First-principles data

formula & symmetry & case & experiment & functional & remark & atomic volume [Å³/atom] \\
\hline
KTaO3 (potassium tantalate) & Pm-3m & - & volume = 12.69 Å³/atom (298 K, diffraction) & HSE & - & 12.7 \\
CaLaCu2Si4 (calcium lanthanum copper silicide) & Amm2 & - & - & HISS & - & 18.1 \\
TiPd2 intermetallic & I4/mmm & - & - & SevenNet-0 (machine-learned potential) & - & 15.6 \\
TaNbWAl intermetallic & P4/mmm & 2/2 superlattice & - & GGA-PBEsol & - & 16.6 \\
Cu2C2N2SeS & Pc & 2/2 superlattice & - & r²SCAN & - & 18.2 \\
YNi2Ge2 & P4/nmm & - & - & MACE-MPA-0 (machine-learned potential) & - & 16.2 \\
Y2Co3Ru3Ni4 intermetallic & P6/mmm & 2/2 superlattice & - & PET-OMat-S (machine-learned potential) & - & 14.7 \\
CoZnGe (cobalt zinc germanide) & Amm2 & - & - & MACE-MPA-0 (machine-learned potential) & - & 14.9 \\
TaTiSi4 (tantalum titanium silicide) & F222 & 1/1 superlattice & - & GGA-PBEsol & - & 14.1 \\
YbPdPtPb & P4/mmm & 1 + 1 superlattice & - & GGA-PBEsol & doubtful: two programs disagree under PBEsol & 19.0 \\
SnSiO4 & I41/a & - & - & r²SCAN & - & 9.8 \\
Sc4Fe4Si3Ge & Pm & - & - & GGA-PBEsol & - & 14.4 \\
Co2HfSiGe & P4/mmm & 2 + 2 superlattice & - & GGA-PBEsol & - & 13.5 \\
Y3ZrIr4 intermetallic & P4/mmm & - & - & GGA-PBEsol & - & 18.9 \\
Co4Al3Si & P4/mmm & - & - & MACE-MPA-0 (machine-learned potential) & - & 11.3 \\
CrCoCuIn intermetallic & P4/mmm & 2/2 superlattice & - & PET-OMat-S (machine-learned potential) & - & 14.1 \\
ScIr2Ge (scandium iridium germanide) & I4/mmm & - & - & GGA-PBEsol & - & 14.9 \\
SnS2 (tin disulfide) & I-42d & - & - & HSE & - & 29.7 \\
BaSrOTe & P4/nmm & 1/1 superlattice & - & MACE-MPA-0+D3(BJ) (machine-learned potential) & - & 29.3 \\
FeNi4 & I4/m & - & - & GGA-PBEsol & - & 10.5 \\
Ta4VW & Pmmm & 2 + 2 superlattice & - & r²SCAN & - & 16.9 \\
Pb2SeS & P4/mmm & 1/1 superlattice & - & r²SCAN & - & 28.1 \\
Sb (antimony) & I41/amd & - & Sb (R-3m): volume = 29.99 Å³/atom (78 K, diffraction) & r²SCAN & - & 29.1 \\
SrO2 & C2/c & - & SrO2 (I4/mmm): volume = 13.76 Å³/atom (diffraction) & MACE-MPA-0 (machine-learned potential) & - & 15.6 \\